DFT results

Compound & Space group & Case & observed & Theory & Remark & Result \\
\hline
LiBaLuTeO6 & F-43m, No. 216 & - & - & GGA-PBE & without LO-TO splitting & highest zone-center phonon 722 cm⁻¹ \\
Hf2Sn2PtTe10 & P3m1, No. 156 & - & - & rev-vdW-DF2 & - & density 7.569 g/cm³; mean distance to the nearest neighbour 2.889 Å; lattice constant a 4.060 Å; lattice constant c 31.74 Å; mean distance from the Te site to its 3 nearest neighbours 2.892 Å \\
CoRuGeSi & Pm, No. 6 & - & - & GGA-PBE & - & volume 13.5 Å³ per atom \\
KMgNiO6I & P312, No. 149 & - & - & GGA-PBEsol & - & largest spin moment on one atom 1.514 μB \\
palladium (Pd) & Cmcm, No. 63 & - & - & WC & doubtful: it includes the strain energy of another functional's geometry & energy relative to the I4/mmm structure 121.6 meV/atom \\
SnSiO4 & C222_1, No. 20 & uniaxial strain ∥ [100]: +2.4% & - & r²SCAN & - & calculated smallest direct gap 3.511 eV \\
Sn3Si5 & P-43m & on the lattice of Sn3Ge5 & - & HSE03 & - & calculated band gap 0.64 eV \\
sodium orthovanadate (Na3VO4) & I-42m, No. 121 & under biaxial strain of +2.4% in the (001) plane & - & GGA-PBEsol & - & lowest optical phonon at the zone centre (negative if imaginary) 138.3 cm⁻¹; mean electronic relative permittivity 2.676; long-wavelength refractive index (mean over directions) 1.636; birefringence (extraordinary less ordinary index) -0.009 \\
tetragonal perovskite SRO & I4/mcm, No. 140 & under biaxial strain of -1.6% in the (001) plane & unstrained SrRuO3 (Pnma): volume = 12.08 Å³/atom (diffraction) & GGA-PBEsol & - & volume 11.7 Å³ per atom \\
Y6ScInN8 & C2/m, No. 12 & uniaxial strain ∥ [001]: -2.4% & - & DFT-LDA & - & volume 13.2 Å³ per atom \\
In4Te2SeS & P3m1, No. 156 & - & - & B3LYP & doubtful: the step to a band edge, which was taken from another method's bands, may not hold here & calculated smallest direct gap 1.014 eV \\
Nb2SeTe3 & - & freestanding sheet, +0.8% uniaxial strain along the shortest lattice vector & - & r²SCAN & - & work function 5.28 eV \\
CdCu3SnSiO8 & R3m & - & - & GGA-PBEsol & - & lowest optical phonon at the zone centre (negative if imaginary) 72.02 cm⁻¹ \\
Sr2AsF & P4/mmm, No. 123 & - & - & GGA-PBEsol & - & formation energy -2.14 eV per atom \\
magnesium oxide (MgO) & - & - & volume = 9.28 Å³/atom (77 K, diffraction) & PBE+D3(BJ) & - & volume 9.3 Å³ per atom \\
wurtzite cadmium selenide & - & +3% [0001] uniaxial strain, lateral dimensions fixed & unstrained CdSe (hexagonal, P63mc): band gap = 1.75 eV & WC & - & calculated smallest direct gap 0.383 eV \\